{"formula": "Cd2SiGeAs4", "sg": "I-4", "xc": "DFT (PBE)", "mean atomic volume [Å³ per atom]": 25.8}
{"formula": "SnSi3", "sg": "P3m1", "xc": "MACE-MPA-0 (machine-learned potential)", "mean atomic volume [Å³ per atom]": 24.0}
{"formula": "orthorhombic CsYCdTe3", "sg": "Cmcm, No. 63", "xc": "PET-OMat-S+D3(BJ) (machine-learned potential)", "mean atomic volume [Å³ per atom]": 36.4}
{"formula": "rhombohedral MgHgTe2", "sg": "R3m, No. 160", "xc": "DFT (PBEsol)", "mean atomic volume [Å³ per atom]": 34.0}
{"formula": "monoclinic W3Mo2Si10", "sg": "C2/m, No. 12", "xc": "PET-MAD-S 1.6 (machine-learned potential)", "mean atomic volume [Å³ per atom]": 13.3}
{"formula": "CoPdNi", "sg": "I4mm", "xc": "PET-OMat-S (machine-learned potential)", "mean atomic volume [Å³ per atom]": 12.4}
{"formula": "rock-salt CsCl", "sg": "Fm-3m", "lab value": "volume 43.24 Å³/atom (diffraction)", "xc": "PBEsol+D3(BJ)", "mean atomic volume [Å³ per atom]": 38.9}
{"formula": "tetragonal BaCa4", "sg": "I4/m, No. 87", "xc": "PET-OMat-S (machine-learned potential)", "mean atomic volume [Å³ per atom]": 46.0}
{"formula": "Pd4Ag5Sn3", "sg": "P3m1", "xc": "DFT (PBEsol)", "mean atomic volume [Å³ per atom]": 17.0}
{"formula": "orthorhombic PbSi2Ge3", "sg": "Imm2, No. 44", "xc": "DFT (PBE)", "mean atomic volume [Å³ per atom]": 25.3}
{"formula": "trigonal Zn2SSe", "sg": "P3m1, No. 156", "xc": "Stillinger-Weber (force field)", "mean atomic volume [Å³ per atom]": 21.4}
{"formula": "tetragonal Li2MnCoAs2", "sg": "P-4m2, No. 115", "xc": "DFT (PBE)", "remark": "doubtful", "mean atomic volume [Å³ per atom]": 15.2}
{"formula": "corundum-type In2O3", "sg": "R-3c", "lab value": "volume 12.61 Å³/atom (diffraction)", "xc": "PET-OMat-S (machine-learned potential)", "mean atomic volume [Å³ per atom]": 13.3}
{"formula": "monoclinic Al3Nb3N8", "sg": "Pm, No. 6", "xc": "DFT (PBE)", "mean atomic volume [Å³ per atom]": 13.7}
{"formula": "orthorhombic Ga3P2As", "sg": "Imm2, No. 44", "xc": "PET-OMat-S (machine-learned potential)", "mean atomic volume [Å³ per atom]": 21.8}
{"formula": "face-centered cubic Ag", "lab value": "volume 17.05 Å³/atom (293 K, diffraction)", "xc": "RPBE", "mean atomic volume [Å³ per atom]": 18.6}